Computed values

At the LDA level, tetragonal Cu6NiPt (P4/mmm, tetragonal) shows a DOS within ~0.4 eV of E_F of 0.622 states/eV per atom.
According to vdW-DF, a neutral O interstitial in BaH4O3 (Pmc21) (32-atom cell) has a calculated widest DOS gap near the Fermi level E_F of 4.211 eV and a calculated highest occupied to lowest unoccupied eigenvalue gap of 4.211 eV.
According to LDA, tetragonal La3N6Ti2 (I4/mmm, tetragonal) has a DOS within ~0.4 eV of E_F of 0.307 states/eV per atom.
According to PBEsol, LiAl4InS4Se4 (P-42m) (remark: doubtful) has a harmonic mean of the directional hole effective masses of 1.147 mₑ.
According to PBEsol, orthorhombic BiO3Sc (100) (Pnma, orthorhombic) (8.8-Å-thick slab) has a calculated band gap E_g of 2.16 eV.
According to PBEsol, rhombohedral Hf2N4NbZr (R-3m, rhombohedral) (remark: without LO-TO splitting) has a maximum zone-center phonon frequency (no LO-TO splitting) of 553 cm⁻¹.
At the rev-vdW-DF2 level, trigonal ordered Hf2.5Zr0.5CN2 (P-3m1, trigonal) shows a DOS within ~0.4 eV of E_F of 0.257 states/eV per atom.
According to PBEsol, a K dopant on a Rb site in tetragonal ordered Cs0.5Rb0.5BrF (I4mm, tetragonal) (1/5 substitution) has a substitution energy E_sub of 0.06 eV.
According to WC, tetragonal Ag2La4O (100) (I4/mmm, tetragonal) (12.4-Å-thick slab) has a DOS within ~0.2 eV of E_F of 1.158 states/eV per atom.
According to r2SCAN, a Sn dopant on a P site (site 5 of 7) in monoclinic Ag3P11 (Cm, monoclinic) (1/22 substitution) has a substitution energy E_sub of 0.74 eV.
According to r2SCAN, ZrTa2Ir2Ga2 (R-3m) has a DOS within ~0.4 eV of E_F of 0.330 states/eV per atom.
At the revTPSS level, monoclinic BeMnTe2 (Cm, monoclinic) (remark: not the ground state; doubtful: it includes the strain energy of another functional's geometry) shows an energy relative to the composition-weighted average of BeTe and MnTe in their F-43m forms of 17.13 meV/atom.
At the r2SCAN+rVV10 level, an As dopant on a S site in tetragonal Al2CS (I-42d, tetragonal) (1/10 substitution) shows a total magnetic moment per cell of 1 Bohr magnetons and a highest spin magnetic moment among all atomic sites of 0.276 Bohr magnetons.
According to LDA (VWN), hexagonal NbPd3 (P63/mmc, hexagonal) has a DOS within ~0.4 eV of E_F of 0.559 states/eV per atom.
According to LDA, Co substituting for Fe in FeB (Cmcm) (1 in 12) has a DOS within ~0.4 eV of E_F of 0.730 states/eV per atom and an electron spin polarization in an energy window around E_F of -48.65 %.
At the HSE06 level, a neutral P vacancy (site 2 of 3) in In7NP6 (Imm2) (28-atom cell) shows a calculated widest DOS gap near the Fermi level E_F of 0.287 eV and a calculated highest occupied to lowest unoccupied eigenvalue gap of 0.000 eV.
According to HSE06, a neutral S vacancy defect in trigonal BeCdSSe (P3m1, trigonal) (36-site supercell) has a calculated widest DOS gap near the Fermi level E_F of 1.959 eV and a calculated highest occupied to lowest unoccupied eigenvalue gap of 1.959 eV.
According to MACE-MPA-0 (machine-learned potential), cubic IrPdV14 (Pm-3m, cubic) has an average volume per atom of 13.5 Å^3/atom.
According to r2SCAN, Au substituting for Ni in Ni2VPO7 (Cm) (1 in 6) has a substitution energy E_sub of 3.24 eV.
At the r2SCANh level, monoclinic Al3Ga2InSb6 (Pm, monoclinic) shows a calculated widest DOS gap near the Fermi level E_F of 1.496 eV and a calculated highest occupied to lowest unoccupied eigenvalue gap of 1.496 eV.
At the HISS level, LaScZnIn (P42/mmc) shows an incompressibility of 59 GPa.
According to PBEsol, an Ag dopant on a Cu site in triclinic Ca4Cu (P-1, triclinic) (1/6 substitution) has a substitution energy E_sub of -0.48 eV.
According to LDA, a neutral In vacancy defect in hexagonal In2MnZr6 (P-62m, hexagonal) (27-atom host supercell, chemical potentials taken from the elemental phases) (remark: doubtful: it includes the strain energy of another functional's geometry) has a defect formation enthalpy ΔH_f of 3.26 eV.
At the r2SCAN level, orthorhombic GaN4PZn2 (Pmn21, orthorhombic) shows a harmonic mean of the directional hole effective masses of 1.077 mₑ, a polycrystalline shear modulus in the Voigt-Reuss-Hill approximation of 107.3 GPa, an E_VRH of 272.6 GPa, a VRH Poisson's ratio of 0.271, a v_L (polycrystal) of 7.788 km s⁻¹ and a transverse acoustic velocity v_T in polycrystalline form of 4.368 km s⁻¹.
When BaZnO2 (P3121) is measured, the volume is 16.84 Å³/atom (diffraction). According to MS1, orthorhombic barium zincate (BaZnO2) (Cmcm, orthorhombic) has an average volume per atom of 15.7 Å^3/atom.
When AsCu3S4 (enargite, Pmn21) is measured, the density is 4.5 g/cm³ (specific gravity). According to r2SCAN, orthorhombic AsCu3S4 (Fmm2, orthorhombic) has a lattice parameter along the a axis of 7.433 Å, a lattice parameter b of 7.437 Å, a c-axis length of 10.47 Å, a density ρ of 4.517 g/cc, a ⟨d_NN⟩ of 2.265 Å and a mean Cu–neighbor distance (4 nearest neighbors) of 2.280 Å.
According to PBEsol, hexagonal Co2Pd (10-10) (P-62m, hexagonal) (3.9-Å-thick slab) has a DOS within ~0.2 eV of E_F of 1.445 states/eV per atom, an electron spin polarization in an energy window around E_F of -73.18 % and a highest spin magnetic moment among all atomic sites of 2.032 Bohr magnetons.
According to HSE06, the (010) surface of ZrTi3N2 (Amm2) (10.4 Å film) (remark: doubtful: it includes the strain energy of another functional's geometry) has an E_surf of 2.24 J/m2.
According to r2SCAN, tetragonal Nb2Ru5Ti3 (101) (P4/mmm, tetragonal) (9.0-Å-thick slab) has a work function φ of 3.96 eV.
At the AM05 level, a Ru dopant on an In site in cubic indium monotelluride (InTe) (Fm-3m, cubic) (1/16 substitution) (remark: doubtful: it includes the strain energy of another functional's geometry) shows a substitution energy E_sub of 1.09 eV.
At the TM level, monoclinic Ba2Hf3O8 (110) (C2/m, monoclinic) (17.1-Å-thick slab) (remark: doubtful: it includes the strain energy of another functional's geometry) shows an E_surf of 0.98 J/m2.
At the PBEsol level, Ti3Pt2NiSi3 (P3m1) shows an elastic Debye temperature θ_D of 418.8 K.